Calculated properties

Formula, Space group, Case, Functional, Remark, Result, lab value
orthorhombic TiZr2N, Immm, -, DFT (LDA), -, N(E) within ~0.4 eV of EF 0.786 states/eV per atom, -
KBiF4, I41/amd, -, SevenNet-l3i5 (machine-learned potential), -, E_form -2.65 eV atom⁻¹, -
1T-TaS2, -, "+2.4% (0001) biaxial strain, out-of-plane dimension fixed", r2SCAN+D3(BJ), -, N(E) within ~0.2 eV of EF 0.587 states/eV per atom; mean Fermi speed 4.852 10⁵ m/s; energy relative to the unstrained structure 14.44 meV/atom; average in-plane stress (tensile positive) 4.632 GPa, -
TiCu4Al, F-43m, -, DFT-r2SCAN, -, E_form -0.13 eV atom⁻¹, -
tetragonal LiH4WNS4, I-4, -, GW (G0W0@r2SCAN), -, computed band gap 3.70 eV, -
trigonal AgAlSe2, P3m1, -, DFT (LDA), -, volume 20.4 Å^3/atom, AgAlSe2 (I-42d): volume = 23.83 Å³/atom (diffraction)
cubic MgGdCu2, Fm-3m, -, DFT-HSE06, -, E_form -0.17 eV atom⁻¹, -
TiAgF6, P-1, +1.5% biaxial strain in the (001) plane, DFT-PBEsol, -, volume 14.9 Å^3/atom, unstrained TiAgF6 (P-1): volume = 14.10 Å³/atom (diffraction)
orthorhombic Y4AgAl3, Pmmm, -, rev-vdW-DF2, -, E_form -0.42 eV atom⁻¹, -
Mg4RhCd, P4/mmm, -, SCAN+rVV10, -, volume 18.4 Å^3/atom, -
orthorhombic ordered Hf0.75Zr0.25N, Pmm2, -, PET-OMAD-S (machine-learned potential), without LO-TO splitting, ω_max(Γ) 637 1/cm, -
Co4CuAgAl2, Cmmm, +1.5% biaxial strain in the (001) plane, DFT-r2SCAN, -, N(E) within ~0.2 eV of EF 0.403 states/eV per atom; spin polarisation in the vicinity of the Fermi level -13.65 %; highest spin moment of any atom 1.651 μ_B; energy relative to the unstrained structure 4.663 meV/atom; average in-plane stress (tensile positive) 3.904 GPa, -
cubic Co8N, Fm-3m, -, DFT-r2SCAN, -, volume 10.3 Å^3/atom, -
tetragonal Ti3Co2Cu, P4/mmm, +3% biaxial strain parallel to (001), DFT-r2SCAN, doubtful, out-of-plane strain ε⊥ for the (001) orientation -3.056 %, -
orthorhombic TiTaWAl, Pmmm, -, DFT-r2SCAN, -, N(E) within ~0.2 eV of EF 0.816 states/eV per atom; mean Fermi speed 3.195 10⁵ m/s; intraband plasma frequency ωp (isotropic average) 4.194 eV; direction-averaged resistivity scaling figure of merit (ρ0λ) 10.92 10⁻¹⁶ Ω m², -
monoclinic InNbO4, -, at 4 GPa, DFT-r2SCAN, -, volume 11.8 Å^3/atom, InNbO4 (P2/c) at ambient pressure: volume = 11.96 Å³/atom (diffraction)
HfZrSe2Te2, P-3m1, -, rVV10, -, c33 43.96 GPa; c44 12.15 GPa; VRH Poisson's ratio 0.238, -
tetragonal HfTiMnRh, P4mm, -, DFT (LDA), without LO-TO splitting, ω_max(Γ) 329 1/cm, -
tetragonal Mg3Zn2Sn, P4/mmm, -, SOGGA, -, computed band gap 0.00 eV, -
Na2MnSnS4, I-4, "+3% biaxial strain in the (001) plane, other dimensions held", DFT-HSE06, -, computed band gap 2.97 eV, "unstrained NaSn0.5Mn0.5S2 (alloy, trigonal, R-3m): band gap = 0.7 eV"
cubic Cs2PdF6, Fm-3m, -, DFT-r2SCAN, -, computed minimum direct energy gap 2.791 eV, -
AlN, -, sheared by +4.5% between the [1-100] and [11-20] axes, PBEsol on HSE06 bands + SOC, -, "isotropically averaged electron mobility μe at 300 K 845.6 cm2/V·s; 300 K hole mobility μp, avg. over crystal directions 57.99 cm2/V·s", "unstrained AlN (P63mc): electron mobility = 426 cm²/(V s), hole mobility = 14 cm²/(V s) (298 K)"
tetragonal ScLa2, I4/mmm, -, DFT-r2SCAN, -, E_form 0.07 eV atom⁻¹, -
tetragonal ordered NaAl0.5Ga0.5Te2, I-42m, -, DFT-r2SCAN, doubtful, static dielectric constant κ 16.8, -
NaRhSe2, P-3m1, -, HSEsol, -, computed band gap 1.55 eV, -
La3Y3InGa2Ge3, C2, "+3% biaxial strain in the (001) plane, other dimensions held", DFT-PBEsol, without LO-TO splitting, ω_max(Γ) 177 1/cm, -
rhombohedral Ta5Mo2, R-3m, -, DFT (LDA), -, volume 16.6 Å^3/atom, -
1T-PdTe2, -, -, PET-OMAD-S (machine-learned potential), -, Hill shear modulus 27.83 GPa; Young's modulus E in the Hill approximation 74.39 GPa; c11 130.6 GPa; c12 53.20 GPa; c13 58.09 GPa; c33 91.02 GPa, -
tetragonal Be2CuAlS4, I-42m, -, evGW0@PBEsol, -, computed band gap 3.52 eV, -
tetragonal Ag2CdGeTe4, I-4, -, HISS, -, volume 32.1 Å^3/atom, -
monoclinic Pt3TeS5, Cm, +3% axial strain in the [010] direction, r2SCAN+D3(BJ), -, lowest optical phonon frequency at Γ (imaginary shown as negative) 58.51 1/cm, -
trigonal Zn3LaAl8, P3m1, -, r2SCAN+SOC, -, N(E) within ~0.4 eV of EF 0.427 states/eV per atom, -